Calculated properties

MgCoNiSi$_{2}$ (P4/nmm) was studied in GGA-PBEsol, where its crystal density equals 4.85 g/cm³ and its DOS(E$_{F}$) equals 0.43 per eV per atom.
Within r²SCAN+rVV10, OsSi4P4 (P1) (gap: HSE06, wavelength: 589, thickness: 500) is found to have a calculated Kane energy parameter of the lowest vertical band-to-band transition of 0.38 eV.
Si: the Si(001) surface with 2 Cl and 2 Ge added, structure 1778d3 was studied in our DFT code (PBEsol), where its energy relative to the starting structure equals -0.44 eV.
Within r²SCAN+rVV10, Be$_{9}$Te$_{6}$Se$_{2}$Br$_{2}$ (P222) is found to have a net magnetization of 0.00 μB/atom.
Within r²SCAN+rVV10, BiCdO$_{2}$Cl (P2$_{1}$/m) is found to have a hole effective mass in the heaviest direction of 5.11 m_e, an energy separation between the highest and second-highest valence bands at the VBM k-point of 0.53 eV, a smallest splitting between the lowest and next conduction bands near the conduction band minimum of 0.81 eV and a smallest energy separation to the next band among states near the valence band maximum of 0.21 eV.
Within r²SCAN, FeBe$_{4}$Al (F-43m) is found to have an atomic volume of 9.1 A^3/atom.
Within r²SCAN+rVV10, the (11-1) surface of BaUO4 (P21/c) is found to have a specific surface energy of 0.79 J/m^2.
a (111)-oriented Mn$_{2}$Ni$_{3}$Sn$_{2}$ surface (P-4m2) was studied in RPBE, where its RPBE-calculated hydrogen adsorption energy ΔE_H* equals -0.52 eV.
Within HSE (32% exact exchange), the Sn defect in Al$_{22}$Ga$_{26}$N$_{48}$ (−1% strain) is found to have an excess energy over the unstrained binary constituents of 27 meV per cation.
Within r²SCAN, CaLuPt (I4/mmm) is found to have a crystal density of 8.80 g/cm³, a decomposition energy (negative if stable) of 98 meV atom⁻¹, a cohesive energy (E$_{coh}$) of 4.89 eV per atom and a DOS(E$_{F}$) of 0.57 per eV per atom.
the Au overlayer formed on −2%-strained Pd(100) at T = 350 K and F = 0.1 ML s⁻¹ was studied in VASP (PBE), where its terrace migration energy E$_{m}$ equals 0.552 eV, its step-edge descent barrier equals 0.488 eV, its log₁₀ of the island density N in cm⁻² equals 12.33, its share of the seed surface remaining bare after 1 ML of growth equals 1.91 % and its atoms exchanged into the seed equals 0.0 %.
Within r²SCAN, SiBS3 (P-3) is found to have a net magnetization of 0.00 μB/atom.
a (112)-oriented MgIrP surface (Pnma) was studied in PET-MAD (on structures that it relaxed, not DFT), where its energy barrier for dissociating gaseous H$_{2}$O on the surface from a machine learning force field (MLFF), with structures optimised by the same model equals 0.00 eV and its dissociation barrier of adsorbed H$_{2}$O (MLIP, on MLIP-relaxed structures) equals 0.53 eV.
Y5Ni2Sn (I4/mcm) was studied in r²SCAN, where its net magnetization equals 0.04 μB/atom.
Within r²SCAN+rVV10, the (100) surface of BaCN2 (I4/mcm) is found to have a specific surface energy of 0.77 J/m^2.
TiNbPt$_{8}$ (R-3m) was studied in r²SCAN, where its heat of formation equals -0.66 eV per atom.
Within r²SCAN, NdNiSi$_{2}$ (Cmcm) is found to have an atomic volume of 17.2 A^3/atom.
Within r²SCAN+rVV10, L12 VRh$_{3}$ is found to have an atomic volume of 13.3 A^3/atom. Experimentally, it has a volume of 13.55 Å³/atom (diffraction).
a (001)-oriented La$_{2}$SnSb$_{3}$ surface (P-4m2) was studied in r²SCAN+rVV10, where its electron work function equals 4.00 eV.
Co$_{2}$NiAl$_{3}$ (P-3m1) was studied in r²SCAN, where its heat of formation equals -0.58 eV per atom.
Within r²SCAN, a (110)-oriented Sc$_{3}$ZnO surface (Pm-3m) is found to have a specific surface energy of 1.66 J/m^2.
HfNI (R-3m) was studied in r²SCAN+D4, where its heat of formation equals -1.64 eV per atom.
MgPd$_{2}$In$_{2}$Sn (R3m) was studied in r²SCAN, where its atomic volume equals 21.4 A^3/atom.
Within HSE, SrAlSiN$_{3}$ (Cc) is found to have a calculated E$_{g}$ (direct) of 4.74 eV.
Within r²SCAN, CsSrH$_{3}$ (Pm-3m) is found to have a heat of formation of -0.48 eV per atom.
Within r²SCAN+D4, PtTeS (P3m1) (orbitals: Pt S Te) is found to have a calculated monolayer E$_{g}$,dir − E$_{g}$ of 0.45 eV, a single-layer E$_{vac}$ − E$_{VBM}$ (E$_{vac}$ − E$_{F}$ for a metal) of 5.77 eV, a vacuum level difference across the freestanding monolayer of 1.62 eV, a calculated bulk-to-monolayer band-gap widening of 1.06 eV and an areal magnetization of an isolated monolayer of 0 μB per nm².
The (211) surface of B2 ScCu (Pm-3m) was studied in r²SCAN, where its electron work function equals 3.40 eV.
Within HSE, AgTaO$_{3}$ (R-3c) is found to have a calculated E$_{g}$ (direct) of 3.50 eV.
Within r²SCAN+rVV10, the (0001) surface of Cu4TeI2 (P-3m1) is found to have a semilocal IP of 3.86 eV and an EA (semi-local DFT) of 2.98 eV.
ThNi$_{2}$ (P4/nmm) was studied in GGA-PBE, where its atomic volume equals 18.0 A^3/atom. Measurements on ThNi2 (P6/mmm) find a volume of 17.47 Å³/atom (diffraction).
Rh7Si6Te8 (P21/c) was studied in r²SCAN+rVV10, where its heat of formation equals -0.55 eV per atom.
Within r²SCAN+rVV10, thortveitite-type In$_{2}$Ge$_{2}$O$_{7}$ (C2/m) is found to have a net magnetization of 0.00 μB/atom.